DFT results

Compound & Space group & System & Theory & Remark & V/N [Å³/atom] & experimental value \\
\hline
BaEr$_2$PdO$_5$ & No. 71 & - & DFT (r2SCAN) & doubtful & 14.4 & - \\
UAsTe & P4/nmm & - & AM05 & - & 23.7 & volume = 25.36 Å³/atom (diffraction) \\
Li$_2$SnF$_6$ & No. 149 & - & DFT-PBEsol & - & 11.4 & - \\
Ti$_2$CrN$_3$ & No. 139 & (001) plane strained biaxially by -2.25% & DFT-PBEsol & - & 8.7 & - \\
Pt$_5$ZnP & No. 123 & at 2.5 GPa & OFR2 & - & 14.7 & - \\
K2Pd2CoS4 & Fmmm & spins alternating (010) planes & DFT-PBEsol & - & 22.1 & - \\
Ge$_6$Si$_5$C$_3$ & No. 8 & at 8 GPa & PET-OMAD-S (machine-learned potential) & - & 15.4 & - \\
Na$_3$ClI$_2$ & No. 44 & - & DFT (r2SCAN) & - & 38.3 & - \\
Zn2OS & Pmmn & - & CHGNet 0.3.0 (machine-learned potential) & - & 14.1 & - \\
Hf$_3$MoC$_4$ & No. 139 & - & r2SCAN+SOC & - & 11.8 & - \\
SrGe2I6 & C2/m & - & DFT (LDA) & - & 36.3 & - \\
CaPdPO$_6$ & No. 149 & (0001) plane strained biaxially by -3.6% & DFT-PBEsol & - & 10.9 & - \\
ordered Mg$_{0.25}$Cd$_{0.25}$Zn$_{0.5}$Te$_{0.25}$Se$_{0.75}$ & No. 6 & - & DFT (r2SCAN) & - & 26.6 & - \\
Sr$_2$RuZnO$_6$ & No. 12 & - & DFT-PBEsol & - & 12.1 & - \\
Sc$_4$CSeS$_2$ & No. 22 & - & PET-OMAD-S (machine-learned potential) & - & 16.7 & - \\
Ni$_4$AgSe$_8$ & No. 216 & +2.4% uniaxial deformation along [111] & DFT-PBEsol & - & 19.8 & - \\
Ag2NiSn & P3m1 & - & DFT (r2SCAN) & - & 17.5 & - \\
Nb$_5$W$_4$Co & No. 123 & - & N12 & not the ground state; doubtful & 16.1 & - \\
Ba$_8$Cu$_3$Ag$_3$Zn$_2$ & No. 1 & - & hybrid DFT (HSE06) & - & 36.9 & - \\
Ti5Ge3O & P63/mcm & - & N12 & - & 13.7 & - \\
ScSi$_2$ & No. 139 & - & r2SCAN-L & - & 16.7 & ScSi2 (P6/mmm): volume = 15.02 Å³/atom (diffraction) \\
TiCo$_4$Pt & No. 216 & (111) plane strained biaxially by -1% & r2SCAN+rVV10 & doubtful & 12.1 & - \\
GeSc$_2$S$_2$Te$_2$ & No. 44 & +0.75% uniaxial deformation along [010] & DFT (r2SCAN) & - & 25.3 & - \\
C$_4$HClN$_2$S$_2$ & No. 14 & at 1.5 GPa & r2SCAN+D3(BJ) & - & 14.5 & C4HClN2S2 (P21/c) at ambient pressure: volume = 16.40 Å³/atom (100 K, diffraction) \\